We ran rev-vdW-DF2 on Pb<sub>2</sub>Cs<sub>2</sub>Br<sub>3</sub>Cl<sub>3</sub> (space group R-3m, No. 166) (+2% biaxial strain in (0001), no Poisson relaxation) and found that its calculated smallest direct gap is 1.957 eV. Measurements on unstrained CsPbBr1.5Cl1.5 (alloy, Pnma) find a band gap of 2.72 eV. We ran PBE+D4 on ordered AlTe0.25Se0.25S0.5 (space group No. 160) and found that its mean electron mass is 0.41 m_e. When chalcopyrite GaCuTe<sub>2</sub> (space group I-42d, No. 122) is calculated with DFT-PBEsol, the bulk modulus is 56 GPa. As measured, GaCuTe2 (I-42d) has a bulk modulus of 44 GPa (chalcopyrite). When CrVAs2 (space group P-3m1, trigonal) is calculated with DFT-PBEsol, the calculated band gap is 0.00 eV. When Sn<sub>2</sub>TiS<sub>4</sub>Se<sub>2</sub> (space group P-3m1, No. 164) is calculated with PBE+D3(BJ), the volume is 22.1 Å³/atom. We ran DFT (LDA) on ZrHf<sub>3</sub>O<sub>8</sub> (space group P-4m2, No. 115) and found that its mean electron mass is 0.86 m_e. When InGdOSe<sub>2</sub> (space group P4/nmm, No. 129) is calculated with PBE+U, the energy of formation is -2.06 eV/atom. We ran DFT-PBE on SnSi<sub>4</sub>C<sub>5</sub> (space group P3m1, No. 156) and found that its lowest optical phonon at the zone centre (negative if imaginary) is 102.3 cm⁻¹. When ZrHfO<sub>4</sub> (space group Pc, No. 7) (-0.5% (001) biaxial strain) is calculated with GLLB-SC, the calculated band gap is 7.21 eV. We ran DFT (r2SCAN) on TaVN2 (space group Pmm2) and found that its energy of formation is -1.31 eV/atom. We ran DFT-PBEsol on L12-ordered PtFe<sub>3</sub> and found that its density of states within about 0.2 eV of the Fermi level is 1.158 states/eV per atom, its mean Fermi velocity is 3.181 10⁵ m/s, its spin polarisation near the Fermi level is -36.70 %, its shear modulus (Hill average) is 59.77 GPa, its Young's modulus (Hill average) is 162.5 GPa and its elastic constant C11 is 225.6 GPa. We ran DFT-PBEsol on SnTiPb<sub>2</sub>O<sub>6</sub> (space group P4mm, No. 99) (remark: doubtful) and found that its mean electron mass is 0.77 m_e.